Calculated properties

Formula & Space group & Case & Method & Remark & Result & experiment \\
\hline
MnSe & P$\bar{3}$m1, no. 164 & - & r2SCAN+rVV10 & - & highest spin magnetic moment among all atomic sites 4.283 μ_B; median ħω of optical transitions 5.274 eV & - \\
Sr$_2$MnReO$_6$ & Fm$\bar{3}$m, no. 225 & - & r2SCAN & doubtful & N(E) within ~0.2 eV of E$_F$ 0.459 states/eV per atom; electron spin polarization in an energy window around E$_F$ -28.99 %; highest spin magnetic moment among all atomic sites 3.858 μ_B & - \\
P$_3$Te$_2$S$_2$ & C2/m, no. 12 & - & PBEsol & - & formation enthalpy 0.15 eV atom⁻¹ & - \\
wurtzite CdSe & - & ε_[1$\bar{1}$00] = -1.2%, uniaxial & Stillinger-Weber (force field) & - & mean atomic volume 27.5 Å3/atom & unstrained CdSe (P63mc): volume = 28.05 Å³/atom (diffraction) \\
ZrNiSi$_2$ & Pmn2$_1$, no. 31 & - & PBEsol & - & mean atomic volume 14.0 Å3/atom & - \\
tetragonal CsO$_2$ & I4/mmm, no. 139 & - & optB88-vdW & - & lowest zone-centre optic mode frequency (negative when imaginary) 143.7 cm⁻¹ & - \\
Au$_2$ClF$_3$ & P$\bar{1}$, no. 2 & - & rVV10 & doubtful & CBM effective mass 1.00 m_e & - \\
Ag$_2$SbInTe$_4$ & C2, no. 5 & - & r2SCAN & - & formation enthalpy -0.15 eV atom⁻¹ & - \\
Ga7As6Sb & R3m & - & PBEsol & - & calculated electronic band gap 0.00 eV & - \\
CrCo4Ga3 & P4/mmm & - & PET-OMat-S (machine-learned potential) & - & incompressibility 177 GPa & - \\
AuAgZn2 & Fm-3m & - & HSE06 & - & calculated electronic band gap 0.00 eV & - \\
TlGaSSe & P6$_3$mc, no. 186 & ε_[11$\bar{2}$0] = +3.6%, uniaxial & PET-OMat-S+D3(BJ) (machine-learned potential) & - & mean atomic volume 26.0 Å3/atom & - \\
Ce$_2$CuRuSi$_2$ & P$\bar{4}$m2, no. 115 & biaxial ε$_∥$ = -1.5%, (001) plane & PBEsol & doubtful & N(E) within ~0.2 eV of E$_F$ 2.257 states/eV per atom & - \\
Li2SnGeS4 & Cm & -1.5% biaxial strain in the (100) plane & SCAN+rVV10 & doubtful & CBM effective mass 0.49 m_e & - \\
PbMn$_2$Cl$_6$ & P$\bar{3}$1m, no. 162 & - & PET-OMat-S (machine-learned potential) & - & lowest zone-centre optic mode frequency (negative when imaginary) 45.27 cm⁻¹ & - \\
HfS$_2$Br$_2$ & C2/m, no. 12 & +4.5% equibiaxial strain in (001), other strain components zero & rev-vdW-DF2 & - & mean in-plane normal stress in the tension-positive convention 3.491 GPa & - \\